First-principles data

rhombohedral CsGeBr3 | r²SCAN | formation energy per atom -1.24 eV atom⁻¹
monoclinic Rb2AgBSe4 in Cm, No. 8 | r2SCAN+rVV10 | magnetic moment per atom 0.00 Bohr magnetons per atom
monoclinic Cu3Fe2CrO6 in C2/m, No. 12 | r2SCAN+U | formation energy per atom -1.43 eV atom⁻¹
trigonal BaZnO2 in P3121, No. 152 | r2SCANh | magnetic moment per atom 0.00 Bohr magnetons per atom
monoclinic Na2Cd3Mo3F18 in C2, No. 5 | r2SCAN+U | mass density 4.23 g/cm³ | decomposition energy ΔEd (compound minus competing phases) 85 meV per atom
rhombohedral ZnAl3ZrN5 in R3m, No. 160 | r²SCAN | cell volume per atom 11.2 A^3/atom
Na3Y3C2Cl4 in P-3m1 | r²SCAN | incompressibility 56 GPa
cubic Mg2Ni6BH in Fm-3m, No. 225 | r²SCAN | mass density 6.65 g/cm³ | decomposition energy ΔEd (compound minus competing phases) -5 meV per atom | energy of cohesion 4.23 eV atom⁻¹ | DOS at the Fermi level 0.08 per eV per atom
orthorhombic KInBr2 in Pnma, No. 62, gap: G0W0, wavelength: 589, thickness: 500 | r2SCAN+rVV10 with independent particles and G0W0's gap, at 589 nm | index of refraction at λ = 589 nm (if hν is below the direct bandgap) 2.05 | double refraction at 589 nm (if that is longer than the direct-gap wavelength) 0.145
monoclinic Rb2Na3IO6 in C2/m, No. 12 | r2SCAN+rVV10 | incompressibility 59 GPa
tetragonal Na7Bi3 in I4/m, No. 87 | PBE | cell volume per atom 29.2 A^3/atom
α-GaPO4 | HSE06 | calculated smallest direct band-gap energy Eg,dir 6.79 eV [lab value: band gap 7.1 eV]